Task: estimate the r²SCAN result for orthorhombic BaSr3Cd4Bi4S2 in Amm2, No. 38 (under 3 GPa pressure).
Answer: volume per atom 30.2 Å³/atom

Q: What does r²SCAN give for post-perovskite Fe2O3 in Cmcm (-2.4% biaxial strain in the (001) plane)?
A: The volume per atom is 9.4 Å³/atom.
Experiment gives unstrained Fe2O3 (R-3c) a volume of 10.09 Å³/atom (diffraction).

Task: estimate the HSE result for Ag2CoSnS4 in I-4 (-1% biaxial strain in the (001) plane).
Answer: volume per atom 22.9 Å³/atom

Q: What does optB88-vdW give for In5AsSb4 in R3m (+4.5% biaxial strain in the (0001) plane)?
A: The volume per atom is 37.4 Å³/atom.

Q: What does r²SCAN give for ZrAgSb in Pnma?
A: The volume per atom is 21.3 Å³/atom.

Task: estimate the HSE result for tetragonal Ca4Hf3O10 in I4/mmm, No. 139.
Answer: volume per atom 13.7 Å³/atom

Q: What does r²SCAN give for rutile vanadium dioxide (uniaxial strain ε = +1.5% along [110])?
A: The volume per atom is 9.9 Å³/atom.
In the lab, unstrained VO2 (P42/mnm) shows a volume of 9.77 Å³/atom (diffraction).

Q: What does CHGNet 0.3.0+D3(BJ) (machine-learned potential) give for orthorhombic TlVF8 in Amm2, No. 38?
A: The volume per atom is 13.9 Å³/atom.

Q: What does rVV10 give for C22H14N2 in P21/c?
A: The volume per atom is 9.1 Å³/atom.
In the lab, C22H14N2 (P21/c) shows a volume of 9.59 Å³/atom (293 K, diffraction).

Q: What does SevenNet-0 (machine-learned potential) give for rhombohedral Ti4C3O in R-3m, No. 166?
A: The volume per atom is 10.1 Å³/atom.

Task: estimate the SG4 result for Ca4Pd3PtZn2 in C2.
Answer: volume per atom 20.8 Å³/atom

Task: estimate the PET-OMAD-S (machine-learned potential) result for orthorhombic WRu3 in Imm2, No. 44 (uniaxial strain ε = -1.5% along [001]).
Answer: volume per atom 13.8 Å³/atom

Q: What does GGA-PBEsol give for MoIr3 in P63/mmc (-1.5% uniaxial strain along [1-100])?
A: The volume per atom is 14.1 Å³/atom.
Experiment gives unstrained MoIr3 (P63/mmc) a volume of 14.29 Å³/atom (diffraction).

Task: estimate the r²SCAN result for trigonal Ga3AlN4 in P3m1, No. 156 (uniaxial strain ε = -0.8% along [0001]).
Answer: volume per atom 11.1 Å³/atom

Task: estimate the SCAN+rVV10 result for trigonal Sr2CdZnO2S2 in P3m1, No. 156.
Answer: volume per atom 20.1 Å³/atom

Q: What does DFT-LDA give for tetragonal MnGa2 in P4/mmm, No. 123?
A: The volume per atom is 14.7 Å³/atom.

Q: What does r²SCAN give for orthorhombic SnGe3S4 in Pmmm, No. 47?
A: The volume per atom is 20.8 Å³/atom.

Task: estimate the GGA-PBEsol result for monoclinic Ti6C5S in C2/m, No. 12 (under 9 GPa pressure).
Answer: volume per atom 10.3 Å³/atom

Q: What does PET-MAD-S 1.6+D3(BJ) (machine-learned potential) give for monoclinic CH6N4O4 in P2_1/c, No. 14?
A: The volume per atom is 8.6 Å³/atom.
In experiments on it, the volume is 9.09 Å³/atom (296 K, diffraction).

Task: estimate the HSE result for rhombohedral BiOF (bismuth oxyfluoride) in R-3m, No. 166.
Answer: volume per atom 15.6 Å³/atom
In experiments on BiOF (P4/nmm), the volume is 14.57 Å³/atom (diffraction).

Task: estimate the GGA-PBEsol result for tetragonal Mg2Pt2ZnIn in P-4m2, No. 115 (under 8 GPa pressure).
Answer: volume per atom 18.2 Å³/atom

Task: estimate the r²SCAN result for cubic NaTaF6 (sodium hexafluorotantalate) in Fm-3m, No. 225 (under biaxial strain of +3% in the (111) plane).
Answer: volume per atom 18.3 Å³/atom

Q: What does GGA-PBEsol give for tetragonal Y4LuP5 in I4/m, No. 87 (under biaxial strain of +2% in the (001) plane)?
A: The volume per atom is 22.4 Å³/atom.

Task: estimate the r2SCAN+D3(BJ) result for C17H15NO4 in P1.
Answer: volume per atom 9.3 Å³/atom
In experiments on it, the volume is 10.02 Å³/atom (293 K, diffraction).